Simulation summary

HgCdS2 in P-4m2, No. 115, -1% uniaxial strain along [110] by MACE-MPA-0 (machine-learned potential) -> V/N 27 Å^3/atom
SnMgO2 in Imma, No. 74, Imm2 order by PBE -> V/N 18 Å^3/atom
cubic TiSrO3 in Pm-3m, No. 221, +2% biaxial strain in the (001) plane by PBEsol -> V/N 12 Å^3/atom; vs measured: unstrained TiSrO3 (Pm-3m): volume = 11.91 Å³/atom (diffraction)
MoW3B8 in P3m1, No. 156, +0.8% uniaxial strain along [0001] by PBE -> V/N 9 Å^3/atom
NiPtCo2Fe2 in P4mm, No. 99, +2.4% biaxial strain in the (001) plane by PBE -> V/N 12 Å^3/atom
Nb4AsP3 in Cc, Cc order with 50% unlike pairs by PBE -> V/N 16 Å^3/atom
Bi2ZrMg in R-3m, No. 166 by PBEsol -> V/N 27 Å^3/atom
Na6GeTe in P-6m2 by optB88-vdW -> V/N 29 Å^3/atom